According to PBEsol, TeO2 (C2, no. 5) (P = 3 GPa) has a length of lattice vector a of 6.895 Å, a b of 4.554 Å, a lattice constant c of 5.293 Å, a density of 6.394 g/cm3, a mean NN distance of 1.945 Å and a first-shell O bond distance (max.) of 2.001 Å. In the lab, TeO2 (tetragonal 422, P41212) at ambient pressure shows a density of 5990 kg/m³.
According to r2SCAN, TaRh2 (Cmmm) has a length of lattice vector a of 3.912 Å, a b of 11.99 Å, a lattice constant c of 3.808 Å, a density of 14.38 g/cm3 and a mean NN distance of 2.686 Å.
At the HSE06 level, cesium nickel oxide (Cs2NiO2) (I4/mmm, no. 139) shows a length of lattice vector a of 4.444 Å, a lattice constant c of 13.63 Å, a density of 4.399 g/cm3, a mean NN distance of 2.232 Å and an average distance between Cs and its 5 nearest neighbours of 3.143 Å. In the lab, Cs2NiO2 (I4/mmm) shows a = 4.407, c = 13.561 Å (298 K, powder X-ray diffraction).
According to r2SCAN, ordered Ta0.5Nb0.5Pt (C2/m, no. 12) ((001) in-plane biaxial strain of +1.6%) has a length of lattice vector a of 9.413 Å, a b of 5.667 Å, a lattice constant c of 6.833 Å, a density of 16.68 g/cm3, a mean NN distance of 2.820 Å and a min. Pt–1NN distance of 2.816 Å.